Simulation summary

Calculations on CuInSe2 [P3m1] (biaxial ε∥ = -1%, (0001) plane) with DFT-PBEsol yield a lattice constant a of 4.027 Å, a lattice constant c of 6.769 Å, a density of 5.874 g/cm³, a mean distance to the nearest neighbour of 2.440 Å, a shortest distance from Se to its first shell of neighbours of 2.371 Å and a longest distance from Se to its first shell of neighbours of 2.657 Å. When unstrained CuInSe2 (chalcopyrite, I-42d) is measured, the density is 5.89 g/cm³.

Calculations on BaHfN2 [R3m] (biaxial ε∥ = +2.4%, (0001) plane) with DFT-PBEsol yield a calculated band gap of 1.43 eV. In the lab, unstrained BaHfN2 (P4/nmm) shows a band gap of 2.17 eV (polycrystal, optical absorption edge).

With DFT-PBEsol, we obtain for Pt2Ni2SiGe3 [Pm] (-1.5% biaxial strain in the (001) plane) a volume of 14.2 Å³/atom.

Calculations on hexagonal La2O3 [P-3m1] (+2% uniaxial strain along [0001]) with HSE06@PBE yield a calculated smallest direct gap of 5.912 eV. In the lab, La2O3 (C-form, Ia-3) shows an optical gap of 5.6 eV (film, onset of strong absorption, UV absorption edge).

With r2SCAN+rVV10, we obtain for GePb2 [I-4m2] a formation energy of 0.27 eV/atom.

Calculations on BaGaGeH [P3m1] (at the lattice parameters of SrGaGeH) with DFT-PBE yield an elastic constant C33 of 77.52 GPa, an elastic constant C44 of 49.31 GPa, a Poisson's ratio (Hill average) of 0.222, a longitudinal speed of sound in a polycrystal of 4.575 km/s, a transverse speed of sound in a polycrystal of 2.735 km/s and an elastic Debye temperature of 331.7 K.

Calculations on Mn2ZrTiO6 [R3] (biaxial ε∥ = +1.5%, (0001) plane) with DFT (LDA) yield a volume of 10.9 Å³/atom.

With DFT (r2SCAN), we obtain for ordered Sn0.5Si0.5O2 [Pc] an electron effective mass of 0.61 m_e.

With DFT-PBEsol, we obtain for MnCrF4 [Cmmm] a magnetic moment of 0.17 μB/atom.

With PET-OMat-S (machine-learned potential), we obtain for Hf4ZrN5 [R-3m] an elastic constant C44 of 166.9 GPa, a Poisson's ratio (Hill average) of 0.270, a longitudinal speed of sound in a polycrystal of 5.888 km/s, a transverse speed of sound in a polycrystal of 3.305 km/s and an elastic Debye temperature of 481.6 K.

With DFT-PBEsol, we obtain for MoPt2Si3 [Pmc2_1] (under uniaxial strain of -0.5% in the [001] direction) a lattice constant a of 3.493 Å, a lattice constant b of 9.143 Å, a lattice constant c of 5.436 Å, a density of 10.91 g/cm³, a mean distance to the nearest neighbour of 2.431 Å and a shortest distance from Mo to its first shell of neighbours of 2.517 Å. Experimentally, MoPt2Si3 (Pmc21) has a = 3.484, b = 9.151, c = 5.482 Å (293 K, diffraction, on the paper's own axes).

Calculations on Zr2PtNiSi4 [Pm] (biaxial ε∥ = -2%, (001) plane) with DFT-PBE yield a density of states within about 0.2 eV of the Fermi level of 0.268 states/eV per atom, an energy relative to the unstrained cell of 8.632 meV/atom and a mean in-plane stress, positive in tension of -4.542 GPa.

With DFT-PBE, we obtain for CuZn2O3 [P3m1] (P3m1 ordering, 33% unlike pairs) (remark: doubtful) a density of states within about 0.4 eV of the Fermi level of 0.493 states/eV per atom and a spin polarisation near the Fermi level of -7.25 %.

Calculations on In4AsN3 [P-43m] (-1.5% uniaxial strain along [001]) with CHGNet 0.3.0 (machine-learned potential) yield a volume of 19.0 Å³/atom.

With PET-OMat-S (machine-learned potential), we obtain for InAl2N2As [P3m1] a shear modulus (Hill average) of 51.02 GPa, a Young's modulus (Hill average) of 131.6 GPa, an elastic constant C11 of 162.8 GPa, an elastic constant C12 of 71.40 GPa, an elastic constant C13 of 60.97 GPa and an elastic constant C33 of 234.1 GPa.

With DFT-PBE, we obtain for 6H-SiC (biaxial ε∥ = -1.6%, (0001) plane) an electron effective mass of 0.63 m_e. Measurements on unstrained SiC (6H, P63mc) find an electron mass of 0.61 m_e.